First-principles data

| Compound | Symmetry | Case | Functional | Remark | Result | expt. |
|---|---|---|---|---|---|---|
| Sn$_{2}$CGe(11$\bar{2}$0) surface | R3m, No. 160 | slab thickness = 7.7 Å | DFT (LDA) | - | average nearest-neighbor distance 2.252 angstrom; film thickness (nucleus to nucleus) 7.244 angstrom; shortest interatomic distance 2.090 angstrom | - |
| Cd$_{8}$ZnHg$_{3}$S$_{2}$Se$_{10}$ | P1, No. 1 | - | DFT (r2SCAN) | - | D$_{calc}$ 6.010 g cm⁻³; average nearest-neighbor distance 2.581 angstrom; lattice parameter a 8.216 angstrom; b-axis length 8.578 angstrom; unit-cell parameter c 11.06 angstrom; average bond length from Hg to its 4 closest atoms 2.669 angstrom | - |
| CoNiSi$_{4}$ | P4/mmm, No. 123 | - | DFT (PBEsol) | - | D(E) averaged from about 0.4 eV below to about 0.4 eV above E$_{F}$ 0.191 states/eV per atom | - |
| Pb$_{3}$Cd$_{3}$SeS$_{2}$Te$_{3}$ | Cm, No. 8 | - | SevenNet-0 (machine-learned potential) | - | bulk modulus 44 GPa | - |
| Ge$_{3}$Si$_{3}$N$_{8}$ | Pm, No. 6 | - | PBEsol+D3 | - | formation energy per atom -0.8 eV atom⁻¹ | - |
| Mg$_{2}$GeSiN$_{4}$ | Pc, No. 7 | S on the N site (S$_\text{N}$) (site 1 of 4), doped with 12.5% sulfur | DFT (LDA) | doubtful: the moment doesn't fit the electron count, so bands are partly filled on this k-mesh | net spin magnetisation per cell 0.722 μB; max. atomic spin moment m$_{s}$ 0.107 μB | - |
| Ga3AlS6 | R3 | - | PBE0@PBE | - | calculated electronic band gap 2.7 eV | - |
| Sn$_{2}$Ge$_{5}$Si$_{5}$ | P3m1, No. 156 | neutral Ge monovacancy (V$_\text{Ge}$) (site 1 of 5), 36-atom host supercell, chemical potentials taken from the elemental phases | MACE-MPA-0 (machine-learned potential) | - | formation energy 2.5 eV | - |
| Fe$_{3}$SSe$_{2}$ | P3m1, No. 156 | two-dimensional crystal, 1 ML | PBE+D3(BJ) | - | average nearest-neighbor distance 2.253 angstrom; thickness d from the bottommost to the topmost atom 6.221 angstrom; lattice parameter a 3.660 angstrom | - |
| Be$_{6}$Te$_{5}$Se | Cm, No. 8 | - | PET-OMat-S (machine-learned potential) | - | bulk modulus 58 GPa | - |
| wolframite-type ScNbO4 | P2/c | (001) surface, 10.1 Å film | SevenNet-0+D3(BJ) (machine-learned potential) | - | surface energy 1.4 J m-2 | - |
| FeCoB(110) surface | Fmmm, No. 69 | slab thickness = 7.1 Å | DFT (LDA) | - | E$_{vac}$ − E$_{F}$ 4.6 eV | - |
| pyrite-type SiP$_{2}$(001) surface | - | slab thickness = 5.7 Å | DFT (r2SCAN) | - | E$_{vac}$ − E$_{F}$ 4.7 eV | - |
| ZrSiSe | P4/nmm, No. 129 | - | DFT (r2SCAN) | doubtful: it includes the strain energy of another functional's geometry | formation energy per atom -1.2 eV atom⁻¹ | - |
| L12 NiAu$_{3}$(111) surface | - | slab thickness = 4.6 Å | DFT (PBEsol) | - | surface energy 1.2 J m-2 | - |
| hR6-CaSi$_{2}$(11$\bar{2}$0) surface | - | slab thickness = 7.7 Å | r2SCAN+rVV10 | - | E$_{vac}$ − E$_{F}$ 3.6 eV | - |
| AlGa5PAs2Sb3 | Pm | - | DFT (PBE) | - | formation energy per atom -0.2 eV atom⁻¹ | - |
| SbBN$_{2}$ | R3m, No. 160 | - | DFT (PBEsol) | - | formation energy per atom 0.2 eV atom⁻¹ | - |
| HfSe | P$\bar{6}$m2, No. 187 | - | rSCAN | doubtful: it includes the strain energy of another functional's geometry | formation energy per atom -1.4 eV atom⁻¹ | - |
| ZnTe | - | - | DFT (PBEsol) | doubtful | static dielectric constant ε$_{0}$ 12 | static permittivity = 10.4 (cubic, 300 K) |
| ReMoO$_{6}$ | P4mm, No. 99 | Ta on the Mo site (Ta$_\text{Mo}$), 1 out of 4 | PET-MAD-S 1.6 (machine-learned potential) | - | energy of substitution -2.8 eV | - |
| Sn$_{2}$Si$_{3}$GeN$_{8}$ | Pm, No. 6 | - | DFT (r2SCAN) | - | average electronic part of the relative permittivity 4.832; polarization-averaged long-wavelength refractive index 2.198 | - |
| VS$_{2}$ | P6$_{3}$/mmc, No. 194 | two-dimensional crystal, 4L | PBE+D3(BJ) | - | cleavage energy E$_{cl}$ 0.6 J m-2 | - |
| Ag2IBr | P4/nmm | - | HSE06@PBE | - | calculated lowest direct bandgap 3.320 eV | - |
| V$_{2}$MoRu(110) surface | Fm$\bar{3}$m, No. 225 | slab thickness = 6.4 Å | DFT (r2SCAN) | - | surface energy 3.1 J m-2 | - |
| Al$_{3}$SbP$_{2}$ | Cc, No. 9 | - | DFT (PBE) | - | calculated electronic band gap 1.2 eV | - |
| MoSeTe | R3m, No. 160 | - | MS2 | - | calculated lowest direct bandgap 1.342 eV | - |
| Sb$_{4}$SeS$_{2}$Te$_{3}$ | Cm, No. 8 | - | rSCAN | - | D(E) averaged from about 0.4 eV below to about 0.4 eV above E$_{F}$ 0.269 states/eV per atom | - |
| Sn$_{3}$N$_{4}$ | I4$_{1}$/amd, No. 141 | In on the Sn site (In$_\text{Sn}$) (4-fold site), 1 out of 12 | DFT (r2SCAN) | - | calculated largest spacing between adjacent energy levels near the Fermi level 0.815 eV; calculated gap between the highest occupied and lowest unoccupied levels 0.000 eV | undoped Sn3N4 (Fd-3m): band gap = 1.6 eV (powder, soft X-ray absorption and emission spectroscopy) |
| K2NiF4-type Ba2RuO4 | I4/mmm | (001) surface, 20.4 Å film | DFT (PBE) | - | D(E) averaged from about 0.2 eV below to about 0.2 eV above E$_{F}$ 0.488 states/eV per atom; spin polarization P close to the Fermi level -18.98 %; max. atomic spin moment m$_{s}$ 0.920 μB | - |
| Ge$_{5}$SiN$_{8}$ | R$\bar{3}$m, No. 166 | Bi on the Ge site (Bi$_\text{Ge}$) (4-fold site), 1 out of 10 | DFT (PBEsol) | doubtful | net spin magnetisation per cell 0.334 μB; max. atomic spin moment m$_{s}$ 0.052 μB | - |
| Zr$_{2}$SnGeO$_{8}$ | I$\bar{4}$2m, No. 121 | - | MACE-MPA-0 (machine-learned potential) | - | formation energy per atom -2.6 eV atom⁻¹ | - |